Calculations on ilmenite-type MgGeO3 in No. 148 (-0.5% axial strain in the [0001] direction) with r²SCAN (remark: without LO-TO splitting) yield a highest-frequency Γ mode without LO–TO splitting of 716 cm⁻¹. As measured, unstrained MgGeO3 (R-3) has a highest zone-centre phonon of 719 cm⁻¹ (powder, 293 K, Raman spectroscopy).